DFT results

- LaBiCr2O6 (space group R3), at 5 GPa: DFT (PBE) lattice constant a 5.517 Å, lattice constant c 13.20 Å, density 7.848 g/cm³, mean distance to the nearest neighbour 2.052 Å, mean distance from the Bi site to its 6 nearest neighbours 2.430 Å
- Pb<sub>5</sub>C<sub>4</sub>Ge (space group No. 156), at 3 GPa: DFT (r2SCAN) lattice constant a 3.806 Å, lattice constant c 16.18 Å, density 9.463 g/cm³, mean distance to the nearest neighbour 2.321 Å, shortest distance from C to its first shell of neighbours 2.254 Å, longest distance from C to its first shell of neighbours 2.322 Å
- Ga<sub>2</sub>InP<sub>3</sub> (space group No. 119), +0.75% biaxial strain in the (110) plane: DFT (PBEsol) lattice constant a 3.940 Å, lattice constant c 16.95 Å, density 4.383 g/cm³, mean distance to the nearest neighbour 2.400 Å, shortest distance from In to its first shell of neighbours 2.520 Å, longest distance from In to its first shell of neighbours 2.520 Å
- Al<sub>6</sub>As<sub>5</sub>Sb (space group No. 156): DFT (PBE) lattice constant a 4.111 Å, lattice constant c 20.17 Å, density 3.703 g/cm³, mean distance to the nearest neighbour 2.496 Å, shortest distance from As to its first shell of neighbours 2.480 Å, longest distance from As to its first shell of neighbours 2.506 Å
- ordered Mg<sub>0.75</sub>Zn<sub>0.25</sub>O (space group No. 47): DFT (PBEsol) lattice constant a 2.993 Å, lattice constant b 4.224 Å, lattice constant c 5.973 Å, density 4.448 g/cm³, mean distance to the nearest neighbour 2.104 Å, shortest distance from Zn to its first shell of neighbours 2.112 Å
- beta-tantalum heminitride: DFT (PBE) lattice constant a 5.316 Å, lattice constant c 4.960 Å, density 15.43 g/cm³, mean distance to the nearest neighbour 2.158 Å; vs experiment: a = 5.255, c = 4.919 Å (trigonal); Ta2N (hexagonal): density 15.8 g/cm³
- SnGe<sub>2</sub>Sb<sub>2</sub>Te<sub>6</sub> (space group No. 160): rev-vdW-DF2 lattice constant a 4.289 Å, lattice constant c 63.97 Å, density 6.224 g/cm³, mean distance to the nearest neighbour 2.963 Å
- ordered Ta<sub>0.5</sub>Nb<sub>0.5</sub>P (space group No. 44), +1.5% uniaxial strain along [010]: DFT (PBE) lattice constant a 3.315 Å, lattice constant b 3.398 Å, lattice constant c 11.38 Å, density 8.697 g/cm³, mean distance to the nearest neighbour 2.540 Å, shortest distance from P to its first shell of neighbours 2.533 Å
- ZnAg<sub>2</sub>GeS<sub>4</sub> (space group No. 82), -0.75% biaxial strain in the (001) plane: DFT (LDA) lattice constant a 5.519 Å, lattice constant c 10.54 Å, density 4.986 g/cm³, mean distance to the nearest neighbour 2.296 Å, shortest distance from Ag to its first shell of neighbours 2.447 Å, longest distance from Ag to its first shell of neighbours 2.467 Å; vs experiment: unstrained ZnAg2GeS4 (tetragonal): density 4.6799 g/cm³ (calculated from X-ray lattice parameters)
- GeSb2S2Te2 (space group R3m), +2% biaxial strain in the (0001) plane: rVV10 lattice constant a 4.223 Å, lattice constant c 39.16 Å, density 5.235 g/cm³, mean distance to the nearest neighbour 2.888 Å, shortest distance from Sb to its first shell of neighbours 2.935 Å, longest distance from Sb to its first shell of neighbours 3.042 Å
- LiCoF4 (space group P21/c), -1% uniaxial strain along [010]: DFT (PBE) lattice constant a 5.537 Å, lattice constant b 4.689 Å, lattice constant c 5.680 Å, density 3.527 g/cm³, mean distance to the nearest neighbour 1.924 Å, shortest distance from F to its first shell of neighbours 1.839 Å; vs experiment: LiCoF4 (P21/c): a = 5.435, b = 4.653, c = 5.539 Å (170 K, neutron powder diffraction, on the paper's own axes)
- Pt<sub>3</sub>LaB (space group No. 191), +1.6% biaxial strain in the (0001) plane: DFT (r2SCAN) lattice constant a 5.539 Å, lattice constant c 6.628 Å, density 13.86 g/cm³, mean distance to the nearest neighbour 2.431 Å, shortest distance from Pt to its first shell of neighbours 2.232 Å, longest distance from Pt to its first shell of neighbours 2.232 Å
- Co<sub>2</sub>OS (space group No. 160): DFT (PBE) lattice constant a 3.014 Å, lattice constant c 17.05 Å, density 6.164 g/cm³, mean distance to the nearest neighbour 2.205 Å
- RhCo3 (space group P-6m2), at 20 GPa: DFT (PBEsol) lattice constant a 2.494 Å, lattice constant c 7.838 Å, density 11.01 g/cm³, mean distance to the nearest neighbour 2.395 Å, shortest distance from Rh to its first shell of neighbours 2.494 Å, longest distance from Rh to its first shell of neighbours 2.501 Å
- Cr<sub>4</sub>Cu<sub>3</sub>SrO<sub>12</sub> (space group No. 204): PBE+U lattice constant a 7.422 Å
- Ga<sub>2</sub>BAs<sub>3</sub> (space group No. 156), -1% biaxial strain in the (0001) plane: DFT (PBE) lattice constant a 3.824 Å, lattice constant c 9.600 Å, density 5.121 g/cm³, mean distance to the nearest neighbour 2.281 Å, shortest distance from As to its first shell of neighbours 2.081 Å, longest distance from As to its first shell of neighbours 2.487 Å
- ordered LaNiGa<sub>1.5</sub>Al<sub>0.5</sub> (space group No. 38): DFT (PBEsol) lattice constant a 4.178 Å, lattice constant b 4.234 Å, lattice constant c 17.54 Å, density 6.759 g/cm³, mean distance to the nearest neighbour 2.615 Å, shortest distance from La to its first shell of neighbours 3.198 Å
- K2Cr2MnO7 (space group P21): PBE+U lattice constant a 5.699 Å, lattice constant b 8.602 Å, lattice constant c 8.604 Å, β of the conventional cell 90.10 °
- AgLiF<sub>2</sub> (space group No. 8), -1.6% uniaxial strain along [100]: DFT (PBEsol) lattice constant a 10.40 Å, lattice constant b 2.860 Å, lattice constant c 10.10 Å, density 5.535 g/cm³, mean distance to the nearest neighbour 2.043 Å, shortest distance from F to its first shell of neighbours 1.903 Å
- cubic rubidium silicofluoride: DFT (PBE) lattice constant a 8.638 Å, density 3.225 g/cm³, mean distance to the nearest neighbour 2.023 Å; vs experiment: a = 8.392 Å (single crystal, 100 K, single-crystal X-ray diffraction), density 3.3383 g/cm³ (293 K)
- ordered NbW<sub>0.5</sub>Mo<sub>0.5</sub>S<sub>4</sub> (space group No. 187), -0.5% uniaxial strain along [11-20]: rev-vdW-DF2 lattice constant a 3.244 Å, lattice constant c 24.43 Å, density 5.404 g/cm³, mean distance to the nearest neighbour 2.441 Å, shortest distance from Mo to its first shell of neighbours 2.423 Å, longest distance from Mo to its first shell of neighbours 2.427 Å
- Mo<sub>3</sub>VGe<sub>4</sub>Si<sub>4</sub> (space group No. 44): DFT (PBE) lattice constant a 4.607 Å, lattice constant b 9.216 Å, lattice constant c 8.080 Å, density 7.180 g/cm³, mean distance to the nearest neighbour 2.622 Å
- Li<sub>6</sub>NBr<sub>3</sub> (space group No. 225): DFT (PBEsol) lattice constant a 8.881 Å, density 2.801 g/cm³, mean distance to the nearest neighbour 2.210 Å, shortest distance from Li to its first shell of neighbours 1.890 Å, longest distance from Li to its first shell of neighbours 1.890 Å; vs experiment: a = 8.895 Å (diffraction)
- spinel MgIn2O4 (space group Fd-3m), at 5 GPa: DFT (PBEsol) lattice constant a 8.856 Å, density 6.081 g/cm³, mean distance to the nearest neighbour 2.046 Å, shortest distance from In to its first shell of neighbours 2.169 Å, longest distance from In to its first shell of neighbours 2.169 Å, change in volume -3.215 %; vs experiment: MgIn2O4 (spinel, Fd-3m) at ambient pressure: a = 8.81 Å